cubic K$_{2}$CdC$_{4}$N$_{4}$ (space group Fd-3m, #227) by RPBE -> theoretical VBM–CBM gap 6.09 eV
CaSiN2 (space group Pbca) by HSEsol -> atomic volume 11.8 Å3/atom [expt.: volume = 12.11 Å³/atom (150 K, diffraction)]
matlockite-type BiOI by HSE06 hybrid DFT -> theoretical VBM–CBM gap 2.32 eV [expt.: band gap = 1.74 eV (matlockite, indirect)]
half-Heusler SnPdHf by SCAN -> theoretical VBM–CBM gap 0.60 eV
tetragonal SrO$_{2}$ (space group I4/mmm, #139) by r2SCAN0 -> atomic volume 13.7 Å3/atom [expt.: volume = 13.76 Å³/atom (diffraction)]
monoclinic CaTe$_{2}$O$_{5}$ (space group P2$_{1}$/c, #14) by HSEsol -> atomic volume 16.6 Å3/atom [expt.: volume = 16.87 Å³/atom (293 K, diffraction)]
MgBr2 (space group P-3m1) by r2SCAN0 -> theoretical VBM–CBM gap 6.90 eV [expt.: band gap = 8.2 eV]
cubic Fe$_{5}$Tb$_{3}$O$_{12}$ (space group Ia-3d, #230) by DFT (PBE) -> modulus of elasticity in shear (isotropic) 66.6 GPa, polycrystalline elastic modulus E 174 GPa, orientation-averaged Poisson's ratio 0.304, C$_{11}$ 236 GPa, C$_{12}$ 103 GPa, C$_{13}$ 103 GPa
monoclinic PbAg$_{7}$P$_{3}$S$_{12}$ (space group P2$_{1}$/c, #14), with r2SCAN cell and atomic positions by mTASK -> theoretical VBM–CBM gap 2.88 eV [expt.: PbAg7P3S12 (monoclinic): band gap = 2.09 eV]
rock salt BaO (space group Fm-3m, #225) by r2SCAN meta-GGA -> bulk modulus B$_{0}$ 76 GPa [expt.: bulk modulus = 66.2 GPa (6-coordinated)]
CaSnO3 (space group Pnma) by vdW-DF3-opt2 -> theoretical smallest direct band-gap energy E$_{g}$,dir 2.64 eV
scheelite-type ZrGeO$_{4}$ by RPBE -> formation enthalpy -2.31 eV/atom
BaCuTeF (space group P4/nmm) by HSE06+D3 -> cell parameter a 4.357 angstrom, unit-cell edge length c 9.209 angstrom [expt.: a = 4.43, c = 9.371 Å (cell quoted from ICSD entry 245624)]
spinel LiTi2O4 (space group Fd-3m) by rVV10 -> compressional wave velocity v$_{p}$ 7.78 km/s, shear-wave speed 4.29 km/s, θ$_{D}$ 640 K [expt.: Debye temperature = 700 K (normal spinel, ceramic, 0 K, calorimetric, heat-pulse calorimetry)]
tetragonal PtMn (space group P4/mmm, #123) by HSE06 hybrid DFT (remark: in its own antiferromagnetic order) -> total magnetic moment per atom 0.00 μB/atom
hexagonal Al$_{3}$Ni$_{2}$Ce (space group P6/mmm, #191) by vdW-DF-cx -> Ce spin magnetic moment m$_{s}$ 0.00 μ_B
monoclinic V$_{4}$Ba$_{2}$Te$_{3}$O$_{18}$ (space group C2/c, #15) by DFT (PBEsol) -> atomic volume 14.9 Å3/atom [expt.: volume = 15.09 Å³/atom (293 K, diffraction)]
hexagonal Lu$_{5}$Si$_{3}$ (space group P6$_{3}$/mcm, #193) by PET-MAD (a learned potential that was trained on r2SCAN), at its own relaxed structure and not DFT's -> formation enthalpy -0.75 eV/atom
orthorhombic RbYTe$_{2}$O$_{6}$ (space group Pnma, #62), with r2SCAN cell and atomic positions by B3LYP -> theoretical VBM–CBM gap 4.72 eV
Pd3P2S8 (space group P-3m1) by r2SCAN+rVV10 -> cell parameter a 6.882 angstrom, unit-cell edge length c 7.242 angstrom [expt.: a = 6.836, c = 7.239 Å (diffraction)]
AuSe (space group C2/m) by HSE06+D3 -> theoretical VBM–CBM gap 0.00 eV [expt.: band gap = 0.7 eV (β, bulk)]
cubic GaZrPd$_{2}$ (space group Fm-3m, #225) by r2SCAN+rVV10 -> atomic volume 16.3 Å3/atom
211 MAX phase AlCr$_{2}$C by optB88-vdW -> compressional wave velocity v$_{p}$ 8.05 km/s, shear-wave speed 4.91 km/s, θ$_{D}$ 723 K [expt.: longitudinal speed of sound = 8000 m/s, or 8 km/s (approximate, from two later studies), transverse speed of sound = 4770 m/s (211 MAX phase), Debye temperature = 644 K (211 MAX phase, from elastic constants)]
triclinic Nb$_{2}$Tl$_{4}$S$_{11}$ (space group P-1, #2) by HSE06 hybrid DFT -> cell parameter a 8.201 angstrom, unit-cell edge length b 9.200 angstrom, unit-cell edge length c 13.364 angstrom, lattice angle α 72.12 deg, lattice parameter β 88.74 deg, γ 84.50 deg
monoclinic BiTl$_{2}$P$_{2}$S$_{7}$ (space group C2/c, #15) by DFT (PBEsol) -> cell parameter a 23.011 angstrom, unit-cell edge length b 6.627 angstrom, unit-cell edge length c 18.474 angstrom, lattice parameter β 120.61 deg
D023 ZrAl3 (space group I4/mmm) by r2SCAN meta-GGA -> cell parameter a 4.001 angstrom, unit-cell edge length c 17.230 angstrom [expt.: a = 4.016, c = 17.32 Å (tetragonal)]
Na (space group Im-3m) by SCAN -> cell parameter a 4.197 angstrom [expt.: a = 4.29 Å (bcc, 298 K)]
cubic AlFe$_{3}$ (space group Fm-3m, #225) by optB88-vdW -> Fe spin magnetic moment m$_{s}$ 2.38 μ_B [expt.: ordered moment = 2.14 μB (ordered bcc, for Fe, Fe site with eight Fe neighbours)]
monoclinic NiSO$_{4}$·H$_{2}$O (space group C2/c, #15) by PBE+D3 (remark: D3 may have made this false) -> modulus of elasticity in shear (isotropic) 33.1 GPa, polycrystalline elastic modulus E 85.2 GPa, orientation-averaged Poisson's ratio 0.287, C$_{11}$ 164 GPa, C$_{12}$ 67.5 GPa, C$_{13}$ 39.2 GPa
cubic VTl$_{3}$S$_{4}$ (space group I-43m, #217) by revTPSS -> cell parameter a 7.528 angstrom [expt.: a = 7.51 Å]
rhombohedral VCl$_{3}$ (space group R-3, #148) by SCAN -> atomic volume 24.0 Å3/atom [expt.: volume = 22.62 Å³/atom (diffraction)]
alpha-GeTe (space group R3m, #160) by rVV10 -> cell parameter a 4.277 angstrom, unit-cell edge length c 11.152 angstrom [expt.: a = 4.173, c = 10.691 Å (300 K, diffraction)]